Calculated properties

Compound  Symmetry  Case  lab value  Method  Atomic volume [Å3/atom]
ordered BaSi0.25Ge0.75  Cm, monoclinic  -0.8% axial strain in the [010] direction  -  MACE-MPA-0 (machine-learned potential)  33.0
AlSb  R-3m  -  AlSb (F-43m): volume 28.86 Å³/atom (diffraction)  r2SCAN  22.6
Ag3BiO4  I-42m, tetragonal  -  -  PET-OMat-S (machine-learned potential)  17.9
Fe3RhPt2  P3m1, trigonal  -  -  MACE-MPA-0 (machine-learned potential)  13.8